TaTiPb2O6 (Pmm2), at a pressure of 1.5 GPa by DFT-PBE → total magnetic moment per atom 0.06 μ_B/atom
TaVO4 (Cmmm) by HSE03 → total magnetic moment per atom 0.33 μ_B/atom
FeMnBi2O6 (R3), under biaxial strain of -3% in the (0001) plane by DFT (LDA) → total magnetic moment per atom 0.70 μ_B/atom
Pt5Pd4Fe2Mn (Pmm2) by TPSS → total magnetic moment per atom 1.10 μ_B/atom
spinel Cr2HgS4, -3% [001] uniaxial strain by DFT (LDA) → total magnetic moment per atom 0.85 μ_B/atom; vs measured: unstrained Cr2HgS4 (Fd-3m): saturation moment per atom 0.8571 μB (2 K, SQUID magnetometry)
VTiO4 (I-4m2), under biaxial strain of +3.6% in the (001) plane by DFT-HSE06 → total magnetic moment per atom 0.17 μ_B/atom
alpha-Fe2O3, under biaxial strain of +4.5% in the (0001) plane by LDA+U → total magnetic moment per atom 0.00 μ_B/atom; vs measured: unstrained Fe2O3 (α (hematite), R-3c): saturation moment per atom 0.002 μB (in a saturating field, along perpendicular to [111], weak ferromagnetic moment of canted antiferromagnet)
GaFeMnAs (P21) by DFT (LDA) → total magnetic moment per atom 0.77 μ_B/atom
CuK2F4 (P21/c) by DFT-PBE → total magnetic moment per atom 0.14 μ_B/atom
Cu3Co (Cmmm), +2% [100] uniaxial strain by DFT-PBEsol → total magnetic moment per atom 0.33 μ_B/atom
BaNi2PAs (P4mm), spins ferromagnetic by DFT-PBE → total magnetic moment per atom 0.10 μ_B/atom
MnFeGe (P63/mmc) by LAK → total magnetic moment per atom 1.84 μ_B/atom
Fe2BaS4 (P6322), +1% [11-20] uniaxial strain by DFT-PBEsol → total magnetic moment per atom 0.00 μ_B/atom
V2TiHfO8 (Imm2), under biaxial strain of +0.8% in the (001) plane by DFT-HSE06 → total magnetic moment per atom 0.17 μ_B/atom
MgMnTe2 (P3m1), on the lattice of MgZnTe2 by rSCAN → total magnetic moment per atom 1.25 μ_B/atom
CoTi2P2 (P63/mmc) by DFT-PBE → total magnetic moment per atom 0.08 μ_B/atom